At the r2SCAN+U level, a random alloy of LuNi0.75Fe0.25O3 in Pnma shows a volume of 10.5 Å3/atom.
At the DD-RSH-CAM level, substitutional Se on the As site (Se_As) in orthorhombic ScAsS3 in No. 62 shows a (1+/0) donor level above the valence band of 0.69 eV, a (1+/0) donor level below the conduction band of 1.12 eV, a (0/1-) acceptor level above the valence band of 1.05 eV and a (0/1-) acceptor level below the conduction band of 0.76 eV.
At the r²SCAN level, tetragonal BaLa2MnS5 in No. 140 shows an enthalpy of formation of -2.22 eV atom⁻¹.
At the r²SCAN level, a (01-120)-oriented rhombohedral CdAl4As4Se surface in No. 160 (outermost layer CdAl4As4, subsurface Se, from the bulk band edges) shows a valence band maximum below the vacuum level of 5.44 eV.
According to r²SCAN, the (001) surface of Sc2NiGeSi in C2/m (ending in Sc over Ge) has a work function of 3.58 eV.
According to r2SCAN+rVV10, the (100) surface of Ag2SnTe3 in Cmc21 (ending in AgTe over SnTe, from the bulk band edges) has a valence band maximum below the vacuum level of 4.91 eV.
According to r²SCAN, a (10-17)-oriented rhombohedral YScN2 surface in No. 166 (outermost layer a half layer of Y, subsurface N) has a displacement of surface yttrium atoms away from the middle of the slab of 0.01 Å.
At the HSE level, a (10-10)-oriented trigonal SrZn2F6 surface in No. 162 (outermost layer a half layer of SrF2, subsurface Zn, from the bulk band edges) shows an electron affinity of 2.15 eV.
At the r²SCAN level, the (100) surface of Pt5GaP in P4/mmm (ending in half a plane of Pt2Ga over Pt3P) shows an average surface stress (fxx + fyy)/2 (positive in tension) of 1.2 N/m.
According to r2SCAN with HSE06 band edges, substitutional Al on the Si site (Al_Si) in monoclinic In2Si2O7 in No. 12 (at the defect's most favorable μ limit) (remark: further charges may be stable) has a defect formation energy of the 0 charge state for EF at the valence band edge of 2.20 eV and a defect formation energy of the -1 charge state for EF at the valence band edge of 3.60 eV.
According to r²SCAN, a (10-11)-oriented rhombohedral In6IrO12 surface in No. 148 (outermost layer InO2, subsurface In) has a surface energy σ of 1.21 J/m².
According to DD-RSH-CAM, a H interstitial (H_i) in orthorhombic Sc3GaTe6 in No. 36 has a (1+/1-) transition level above the valence band of 0.31 eV and a (1+/1-) transition level below the conduction band of 0.75 eV.
At the r2SCAN with HSE06 band edges level, a H interstitial (H_i) in cubic K3P6N11 in No. 213 (at the defect's most favorable μ limit) shows a defect formation energy of the +1 charge state for EF at the valence band edge of -1.28 eV and a defect formation energy of the -1 charge state for EF at the valence band edge of 4.74 eV.
According to HSE, substitutional O on the Cl site (O_Cl) in trigonal Tb2SiCl2 in No. 164 (remark: 4f levels left out) has a (0/1-) acceptor level above the valence band of 0.03 eV and a (0/1-) acceptor level below the conduction band of 0.16 eV.
At the HSE level, the Ti self-interstitial (Ti_i) in TiO2(B) shows a (4+/3+) transition level above the valence band of 2.70 eV, a (4+/3+) transition level below the conduction band of 1.68 eV, a (3+/2+) triple donor level above the valence band of 3.60 eV and a (3+/2+) triple donor level below the conduction band of 0.77 eV.
At the HSE level, the Zr-La pair (Zr_Al–La_Al) in α-Al2O3 in No. 167 shows a net spin moment at charge +3 of 2 Bohr magnetons, a net spin moment at charge +2 of 1 Bohr magnetons, a net spin moment at charge +1 of 0 Bohr magnetons, a net spin moment at charge 0 of 1 Bohr magnetons and a net spin moment at charge -1 of 2 Bohr magnetons.
At the r2SCAN+rVV10 level, the dilute limit of Al doping in rhombohedral In3Te4 in No. 166 (remark: it replaces In) shows a solution energy referenced to the solute chemical potential at saturation of 0.26 eV and a change in volume on solute incorporation of -8.5 Å³ per solute atom.
According to r2SCAN+rVV10, low-temperature GeS2 in No. 43 has a volume of 25.3 Å3/atom. In the lab, it shows a volume of 24.82 Å³/atom (diffraction).
According to r2SCAN+rVV10, a (100)-oriented triclinic Cs2PSe5 surface in No. 2 (outermost layer Se, subsurface Cs, from the bulk band edges) has an electron affinity of 3.21 eV.
At the HSE level, a (100)-oriented orthorhombic Ba2Cu2O5 surface in No. 33 (outermost layer O (out of BaO), subsurface Cu, Ba (out of BaO) and O, from the bulk band edges) shows an electron affinity of 3.20 eV.
At the r²SCAN level, a (110)-oriented orthorhombic NaBeB3O6 surface in No. 33 (outermost layer O, subsurface Na, from the bulk band edges) shows a valence band maximum below the vacuum level of 7.85 eV.
At the r2SCAN with HSE06 band edges level, substitutional Mg on the Al site (Mg_Al) in monoclinic CuAlTeSe in No. 9 shows a (0/1-) acceptor level above the valence band of 0.07 eV and a (0/1-) acceptor level below the conduction band of 2.09 eV.
At the r²SCAN level, the (10-11) surface of Zr2RuAl3 in P63/mmc (ending in Zr over Al) shows a work function of 4.21 eV.
According to HSE, a (112)-oriented tetragonal Zr3GeO8 surface in No. 121 (outermost layer O, subsurface O and 2 O, from the bulk band edges) has a valence band maximum below the vacuum level of 8.15 eV.
According to HSE, F on S's site in HgZnS2 in Pmn21 (site 2a at 0 0.11 0.61) has a (1+/1-) transition level above the valence band of 1.38 eV and a (1+/1-) transition level below the conduction band of 0.12 eV.
According to r2SCAN+rVV10 with HSE06 band edges, In vacancy in InAlSb2 in R3m (in the growth that favours it most) (remark: further charges may be stable) has a defect formation energy E^f for a mid-gap Fermi level of 1.66 eV.
At the HSE level, substitutional C on the O site (C_O) in C-type La2O3 shows a (1-/2-) double acceptor level above the valence band of 3.73 eV and a (1-/2-) double acceptor level below the conduction band of 1.21 eV.
At the r2SCAN+rVV10 with HSE06 band edges level, antisite Sb on the In sublattice (Sb_In) in wurtzite InSb (at the defect's most favorable μ limit) shows a defect formation energy E^f for a mid-gap Fermi level of 1.21 eV.
According to r2SCAN+rVV10, a (100)-oriented cubic In7AlAs8 surface in No. 216 (outermost layer a half layer of In, subsurface 4 As) has a theoretical forbidden gap width at the crystal surface of 0.41 eV.
According to r2SCAN+rVV10, the (001) surface of Sr2In3Bi3 in Pmmm (ending in half a plane of InBi over In) has a displacement of surface indium atoms away from the middle of the slab of -0.25 Å and a displacement of surface bismuth atoms away from the middle of the slab of 0.70 Å.
According to r2SCAN with HSE06 band edges, substitutional Co on the Cu site (Co_Cu) in hexagonal AgCuGa2O4 in No. 187 (at the defect's most favorable μ limit) has a defect formation energy of the 0 charge state for EF at the valence band edge of 1.81 eV.
According to HSE, a (100)-oriented cubic HfW2O8 surface in No. 198 (outermost layer 2 O, subsurface O and W, from the bulk band edges) has a valence band maximum below the vacuum level of 10.17 eV.